Calculations on tetragonal O4TaW in P-421m, no. 113 with PET-OMat-S (machine-learned potential) (remark: doubtful: it relaxed to a cell whose proportions differ from the given one's by over 8%) yield a bulk modulus of 205 GPa.
With PBE+D3(BJ), we obtain for Ta2Se3Te in P3m1 a volume of 22.0 Å³/atom.
With PBEsol, we obtain for orthorhombic Ge2N4Sn in Imma, no. 74 (under biaxial strain of +2% in the (001) plane) a lattice constant a of 6.130 Å, a lattice constant b of 6.171 Å, a lattice constant c of 8.363 Å, a density of 6.718 g/cm³, a mean distance to the nearest neighbour of 1.971 Å and a shortest distance from N to its first shell of neighbours of 1.906 Å.
With LDA, we obtain for hexagonal ReTe4Ti in P-6m2, no. 187 a magnetic moment of 0.00 μB/atom.
With GFN1-xTB (tight binding), we obtain for zinc-blende InP in F-43m (+1% biaxial strain in the (001) plane) a volume of 26.9 Å³/atom. In the lab, unstrained InP (F-43m) shows a volume of 25.41 Å³/atom (diffraction).
With PBE+D3(BJ), we obtain for trigonal ordered In0.75Ga0.25Se0.75S0.25 in P3m1, no. 156 (under biaxial strain of +1.2% in the (0001) plane) an energy relative to the unstrained cell of 2.031 meV/atom and a mean in-plane stress, positive in tension of 0.967 GPa.
Calculations on orthorhombic Al2InP3 in Cmc21, no. 36 (under biaxial strain of -2.25% in the (001) plane) with GLLB-SC yield a hole mass (harmonic mean over directions) of 0.421 m_e.
Calculations on tetragonal Ba2LaNa3O6 in P4/mmm, no. 123 with PBE (remark: doubtful) yield a density of states within about 0.4 eV of the Fermi level of 0.735 states/eV per atom.
Calculations on tetragonal barium titanium oxide with MACE-MPA-0 (machine-learned potential) yield a lowest optical phonon at the zone centre (negative if imaginary) of -149.9 cm⁻¹.
Calculations on monoclinic ordered Sc0.25In0.25Al0.5N in Pm, no. 6 (under biaxial strain of +1.5% in the (100) plane) with PBEsol yield a longest distance from Sc to its first shell of neighbours of 2.155 Å and a strain normal to the (100) plane of -1.823 %.
Calculations on monoclinic Ag2CuSn in Pm, no. 6 with PET-MAD-S 1.6 (machine-learned potential) yield a lowest optical phonon at the zone centre (negative if imaginary) of 51.91 cm⁻¹.
With PBEsol, we obtain for monoclinic ordered CdMnSe0.5Te1.5 in Cm, no. 8 (under biaxial strain of +1.5% in the (001) plane) a largest spin moment on one atom of 4.167 μB, an energy relative to the unstrained cell of 1.915 meV/atom and a mean in-plane stress, positive in tension of 0.707 GPa.
Calculations on trigonal C2HfSi in P3m1, no. 156 with PBEsol (remark: without LO-TO splitting) yield a highest zone-center phonon of 853 cm-1.
Calculations on hexagonal CaPd5 in P6/mmm, no. 191 with r2SCAN+rVV10 yield a density of states within about 0.2 eV of the Fermi level of 0.836 states/eV per atom, a shear modulus (Hill average) of 57.57 GPa, a Young's modulus (Hill average) of 151.3 GPa, an elastic constant C11 of 200.5 GPa, an elastic constant C12 of 94.25 GPa and an elastic constant C13 of 96.03 GPa.
Calculations on orthorhombic CrO3Tl2 in Cmcm, no. 63 with PBE+U yield a volume of 20.5 Å³/atom.
With LDA, we obtain for trigonal BiCaMg2P in P3m1, no. 156 a hole mass (harmonic mean over directions) of 0.217 m_e.
Calculations on cubic Pt2SnZn in F-43m, no. 216 (under 4 GPa) with PBEsol yield a volume of 15.9 Å³/atom.
With PET-MAD-S 1.6 (machine-learned potential), we obtain for orthorhombic AsClGa2 in Pmn21, no. 31 (biaxially strained by +2% in the (001) plane, cell otherwise fixed) (remark: without LO-TO splitting) a highest zone-center phonon of 285 cm-1.
Calculations on CsAg2Cl3 in Cmcm with r2SCAN (remark: doubtful) yield a hole mass (harmonic mean over directions) of 2.080 m_e.
Calculations on orthorhombic Co3Fe2Pt in Cmmm, no. 65 (biaxially strained by -3% in the (001) plane, cell otherwise fixed) with PBE yield a mean distance to the nearest neighbour of 2.403 Å, a shortest distance from Co to its first shell of neighbours of 2.380 Å and a longest distance from Co to its first shell of neighbours of 2.941 Å.
With SevenNet-l3i5 (machine-learned potential), we obtain for cubic BaNbO3 a bulk modulus of 167 GPa.
Calculations on rhombohedral aluminium carbide (under biaxial strain of +2.4% in the (11-20) plane) with r2SCAN (remark: doubtful) yield an electron effective mass of 0.35 m_e.
With vdW-DF2, we obtain for trigonal tellurium in P3221, no. 154 (under biaxial strain of -0.75% in the (0001) plane) (remark: doubtful: it relaxed to a cell whose proportions differ from the given one's by over 8%) a lowest optical phonon at the zone centre (negative if imaginary) of 71.64 cm⁻¹.
With r2SCAN, we obtain for tetragonal BInP2 in P-4m2, no. 115 (under biaxial strain of +3% in the (001) plane) a volume of 18.5 Å³/atom.
Calculations on marcasite-type RuTe2 in Pnnm (+1.2% uniaxial strain along [100]) with WC yield a calculated band gap of 0.17 eV. When unstrained RuTe2 (phase not stated) is measured, the band gap is 0.25 eV.
With PET-MAD-S 1.6 (machine-learned potential), we obtain for rhombohedral As2BGa in R3m, no. 160 (under 3 GPa) a volume of 17.5 Å³/atom.
With r2SCAN, we obtain for monoclinic ordered Mg0.125Zn0.875O in Pm, no. 6 (under biaxial strain of +1.6% in the (010) plane) a calculated band gap of 1.34 eV.
With PBEsol, we obtain for trigonal ordered Cd0.5Zn0.5S0.5Se0.5 in P3m1, no. 156 (under 4 GPa) a change in volume of -5.672 %.
With PET-OMAD-S (machine-learned potential), we obtain for a sheet of ordered Hf0.5Zr0.5Se2 (biaxially strained in plane by +1%) an energy relative to the unstrained cell of 1.691 meV/atom and a mean in-plane stress, positive in tension of 0.670 N/m.
With PBE, we obtain for cubic ordered Cs0.25K0.75Cl in Pm-3m, no. 221 (under biaxial strain of -1.6% in the (001) plane) a lowest optical phonon at the zone centre (negative if imaginary) of 28.63 cm⁻¹.
With LAK, we obtain for orthorhombic PbSiSn2 in Pmm2, no. 25 (under biaxial strain of +1.5% in the (001) plane) a calculated band gap of 0.00 eV.
With PBEsol, we obtain for monoclinic CoGe2Ni3Si2 in Pm, no. 6 (under +6.75% shear between [001] and [010]) a calculated band gap of 0.00 eV.